DFT results

- LaYGaSi [Amm2]: DFT (r2SCAN) mean atomic volume 25 A^3/atom
- Ba₂Zn₃ [R-3m]: BEEF-vdW mean atomic volume 35 A^3/atom
- CsRbNaAlH6 [F-43m], +0.5% biaxial strain in the (001) plane: AM05 mean atomic volume 15 A^3/atom
- MgScPt [Cmcm]: DFT (PBEsol) mean atomic volume 18 A^3/atom
- Au3Cu [I4/mmm]: EAM (force field) mean atomic volume 15 A^3/atom; vs observed: Au3Cu (Pm-3m): volume = 17.07 Å³/atom (diffraction)
- Ba2TaO4 [I4/mmm], at 6 GPa: SevenNet-0 (machine-learned potential) mean atomic volume 16 A^3/atom
- Al₃InS₆ [Cm], biaxial ε_∥ = +1%, (001) plane: DFT (PBEsol) mean atomic volume 25 A^3/atom
- Cr3Si-type Nb₃Si: TPSS mean atomic volume 17 A^3/atom; vs observed: Nb3Si (Pm-3m): volume = 18.79 Å³/atom (diffraction)
- ZnGeO3 [Amm2]: DFT-LDA mean atomic volume 14 A^3/atom
- CuPdAg₄ [C2/m]: HISS mean atomic volume 16 A^3/atom
- laitakarite (Bi₄Se₃), [1-100] axis strained uniaxially by -4.5%: r2SCAN+D3(BJ) mean atomic volume 30 A^3/atom; vs observed: unstrained Bi4Se3 (R-3m): volume = 30.08 Å³/atom (diffraction)
- SiSSe [Cc]: mBEEF mean atomic volume 25 A^3/atom